Computed values

We ran PBE on Pt<sub>2</sub>GeSi in Pmn2<sub>1</sub>, No. 31 (-1.5% strain applied along the [010] axis) and found that its density of states within about 0.2 eV of the Fermi level is 0.229 states/eV per atom.
We ran PBE+U on FeBi6Ti4O18 in Fmm2 and found that its volume is 13.9 Å³ per atom.
We ran PBEsol on PtPdSe3S in P21 (-3% uniaxial strain along [010]) and found that its computed band gap is 0.50 eV.
We ran r2SCAN on an isolated sheet of CuTe<sub>2</sub>Cl (in-plane ε<sub>xx</sub> = ε<sub>yy</sub> = +1.2%) and found that its electron affinity is 4.14 eV.
When NaCl-type tin antimonide is calculated with PET-OMat-S (machine-learned potential), the longitudinal speed of sound in a polycrystal is 3.480 km/s, the transverse speed of sound in a polycrystal is 1.931 km/s and the elastic Debye temperature is 207.2 K. Experiment gives SnSb (rhombohedral, incommensurately modulated superlattice, R-3m) a Debye temperature of 208 K (calorimetric, specific heat).
When La-438 (La<sub>4</sub>Ni<sub>3</sub>O<sub>8</sub>) in I4/mmm, No. 139 ((001) biaxial strain, ε = +1%) is calculated with revPBE, the net magnetic moment is 0.13 μB per atom.
When monoclinic zirconium(IV) oxide in P2<sub>1</sub>/c, No. 14 (-1% strain applied along the [010] axis) is calculated with PBEsol, the volume is 11.6 Å³ per atom. As measured, unstrained ZrO2 (P21/c) has a volume of 11.70 Å³/atom (diffraction).
We ran MACE-MPA-0 (machine-learned potential) on AlGa<sub>7</sub>P<sub>6</sub>Sb<sub>2</sub> in Pm, No. 6 ((001) biaxial strain, ε = -3%) and found that its volume is 22.2 Å³ per atom.